Simulation summary

Crystal  Space group  Case  Method  Remark  Calculated band gap [eV]  expt.
Cu2C5NH12Br3  P-1  -  r2SCAN+rVV10  -  2.4  -
CsCu3O2  P-3m1  -  HSE06  -  2.9  -
hafnium vanadium oxide HfV2O6  Pbcn  -  HSEsol  -  1.9  -
Ag2PbHgTe3S  Cm  -  r2SCAN+rVV10  -  0.0  -
Ti4PN2  Cmcm  -  r²SCAN  -  0.0  -
strontium scandium oxide Sr2Sc2O5  C2/m  -  r²SCAN  -  3.8  -
copper tin antimonide CuSn2Sb3  R3m  -  r2SCAN+rVV10  -  0.0  -
cobalt niobium oxide CoNbO4  I4_1md  -  HSE06  -  3.3  -
Ho-Ni-Cu-Pb compound Ho8NiCu8Pb7  Fmm2  -  r²SCAN  4f levels left out  0.0  -
Ag7TaS6  Pc  -  r2SCANh  -  1.6  -
barium strontium manganese oxide Ba7Sr8MnO16  C2/m  -  r2SCAN0  -  4.3  -
Ba8Sr8Ca7SnMo8O48  F-43m  -  HSE06  -  0.0  -
magnesium indium selenide Mg3In2Se6  R3  -  r²SCAN  -  1.5  -
θ-CuAl2  I4/mcm  -  r²SCAN  -  0.0  band gap 0 eV (Al2Cu type, a metal, no gap)
MgCu3  P63/mmc  -  r²SCAN  -  0.0  -
PbCN2 (lead cyanamide)  Pnma  -  HSE06  -  2.5  -
HgZr(AsO4)2  C2/m  -  HSE06  -  4.6  -
calcium titanium oxide Ca3Ti2O7  I4/mmm  -  HSE06  -  3.4  Ca3Ti2O7 (Cmc21): band gap 3.94 eV (single crystal, 300 K, optical absorption)
CdI2 (cadmium iodide)  I-42d  -  HSE06  -  3.4  CdI2 (phase not stated): band gap 3.1 eV (bulk)
Pb18TiSiO22  I4  -  HSE06+D3  -  2.6  -
ordered In0.5Al0.5N  Pna2_1  -  DD-RSH-CAM with spin-orbit coupling  -  3.2  In0.5Al0.5N (alloy, wurtzite, P63mc): optical gap 2.56 eV (film, sputtered on sapphire, degenerate n-type 10^20-10^21 cm-3, Burstein-Moss shifted)
palladium fluoride Pd2F5  P-1  -  HSE06  -  2.3  -
Ag8SnAs7Se16  P-1  -  r2SCANh  -  0.0  -
kesterite Cu2ZnGeTe4  -  -  HSE06  -  0.7  -
bismuth indium oxide Bi3InO6  R-3  -  DD-r2SCANH with spin-orbit coupling  -  3.7  -
CuCdAlTe3  C2221  -  HSE06  -  1.9  -
lead magnesium cadmium oxide PbMgCdO4  P4_122  -  HSE06  -  2.1  -
calcium hafnium oxide Ca6HfO8  Fm-3m  -  G0W0 with spin-orbit coupling  -  6.9  -
Hg3Se2S  Cc  -  HSE06  -  0.0  -
gallium selenide Ga2Se5  C2/m  -  HSE06  -  1.8  -
Zn2TiO4 (zinc orthotitanate)  P4_322  start: r²SCAN  GW (G0W0@r2SCAN)  -  4.6  Zn2TiO4 (cubic inverse spinel, Fd-3m): optical gap 3.56 eV (direct Tauc plot, phase assigned within multiphase powder, diffuse reflectance Tauc plot)
Ag7CoSb8S8  P1  -  HSE06  -  0.7  -